According to revPBE, spinel CdCr2Se4 (Fd-3m) has an energy of formation of -0.6 eV per atom. According to AM05, calcium magnesium silicide (Pnma, no. 62) has a longitudinal speed of sound of 6.88 km/s, a transverse speed of sound of 4.27 km/s and a Debye temperature of 497 K. According to revPBE, CrB-type niobium monoboride (Cmcm, no. 63) has a volume of 12 Å³ per atom. Measurements on it find a volume of 11.39 Å³/atom (diffraction). At the r2SCAN with independent particles and HSE06's gap, at 589 nm level, bixbyite In2O3 (Ia-3) (on the r2SCAN structure) shows a refractive index of 2.05 and a birefringence of 0.000. As measured, In2O3 (Ia-3) has a refractive index of 1.95 (at 1250 nm). At the HSE06+D3 level, α-ThSi2-type lanthanum disilicide (I41/amd, no. 141) shows a theoretical band gap of 0.0 eV. Experiment gives it a band gap of 0 eV (tetragonal, a metal, no gap). At the B3LYP level, GdCd4O(BO3)3 (Cm) shows a lattice constant a of 8.032 Å, a lattice constant b of 15.982 Å, a lattice constant c of 3.555 Å and a cell angle β of 100.53 degrees. According to PBE0, berthierite (FeSb2S4) has a spin moment of Fe of 3.55 μB. At the B3LYP level, ytterbium(II) chloride (Pbca, no. 61) shows an energy of formation of -2.6 eV per atom. In experiments on YbCl2 (Pbca), the formation enthalpy is -772 kJ/mol (orthorhombic). According to optB86b-vdW, siderite (iron carbonate) has a volume of 10 Å³ per atom. As measured, it has a volume of 9.75 Å³/atom (diffraction). According to rev-vdW-DF2, scheelite-type calcium molybdate has a bulk modulus of 81 GPa. In the lab, CaMoO4 (I41/a) shows a bulk modulus of 83 GPa. According to BLYP, inverse spinel magnesium ferrite (Imma, no. 74) (remark: the same as without the splitting, since it is a metal in BLYP) has a highest phonon at Γ with LO-TO splitting of 587 cm⁻¹. According to B3LYP, diopside (calcium magnesium metasilicate) has a volume of 11 Å³ per atom. Experimentally, it has a volume of 10.98 Å³/atom (diffraction). According to r2SCANh, wurtzite cadmium sulfide (remark: of the electrons alone, at long wavelengths) has a refractive index of 2.26 and a birefringence of 0.0154. Measurements on it find a refractive index of 2.5 (average index) and a size of the birefringence of 0.018 (single crystal, at 650 nm). According to BLYP, fluorite CdF2 (Fm-3m) has a volume of 14 Å³ per atom. As measured, it has a volume of 13.03 Å³/atom (diffraction). According to HSEsol, rhombohedral CsGeCl3 (R3m) has a theoretical band gap of 2.6 eV. At the DFT-PBEsol level, LuCoC2 (Amm2, no. 38) shows a longitudinal speed of sound of 5.90 km/s, a transverse speed of sound of 3.36 km/s and a Debye temperature of 494 K. Experiment gives LuCoC2 (Amm2) a Debye temperature of 444 K (orthorhombic CeNiC2-type, calorimetric, low temperature specific heat). According to SCAN, Ba2SmInSe5 (Cmc21, no. 36) (remark: 4f levels left out) has a theoretical band gap of 1.5 eV. According to DFT-r2SCAN, Zn3P2S8 (P-4n2, no. 118) has a lattice constant a of 7.830 Å and a lattice constant c of 9.115 Å. Measurements on Zn3P2S8 (P-4n2) find a = 7.823, c = 9.053 Å (diffraction). According to BEEF-vdW, ZnSc2S4 (Fd-3m, no. 227) has a volume of 21 Å³ per atom. According to revTPSS, boron subphosphide (R-3m, no. 166) has a lattice constant a of 5.971 Å and a lattice constant c of 11.794 Å. When it is measured, a = 5.99, c = 11.84 Å (rhombohedral). According to r2SCAN0, YAG (YAG) (remark: the highest of several) has a LO phonon at Γ of 882 cm⁻¹. At the revPBE+D3 level, rock-salt YbS (Fm-3m) shows a TO phonon at Γ of 247 cm⁻¹. Experimentally, YbS (Fm-3m) has a zone-centre TO phonon of 203 cm⁻¹ (77 K, IR). According to DFT-r2SCAN, γ-silver tungstate (Fd-3m, no. 227) has a theoretical band gap of 2.1 eV. In experiments on it, the band gap is 3.21 eV (powder, diffuse reflectance). According to rVV10, CuHg(SeO3)2 (P21/c, no. 14) has a spin moment of Cu of 0.59 μB. At the HSE06+D3 level, monoclinic WO3 (P21/c) shows a theoretical least direct gap of 3.06 eV. Measurements on WO3 (P21/c) find a smallest direct gap of 3.5 eV (direct optical gap, photoelectrochemical). According to r2SCAN+D3, rutile cobalt(II) fluoride (remark: D3 may have made this false) has an elastic constant C33 of 213 GPa, an elastic constant C44 of 37.7 GPa and an elastic constant C66 of 94.1 GPa. At the BEEF-vdW level, hexagonal lutetium manganite (P63cm, no. 185) shows an energy of formation of -2.7 eV per atom. At the r2SCAN+rVV10 level, kagome Fe3Sn2 shows a cohesive energy of 4.30 eV per atom. According to optB88-vdW, SrSn2Se4 (Fdd2, no. 43) has an energy of formation of -0.9 eV per atom. At the r2SCAN0 level, LaNiO2 (P4/mmm) shows an elastic constant C33 of 259 GPa, an elastic constant C44 of 62.6 GPa and an elastic constant C66 of 109 GPa. According to r2SCANh, In4(P2S6)3 (P21/c, no. 14) has a theoretical band gap of 2.5 eV. According to MS2, body-centered cubic tungsten has an elastic constant C33 of 566 GPa, an elastic constant C44 of 155 GPa and an elastic constant C66 of 155 GPa. Measurements on W (Im-3m) find a C44 of 157 GPa (single crystal, 298 K).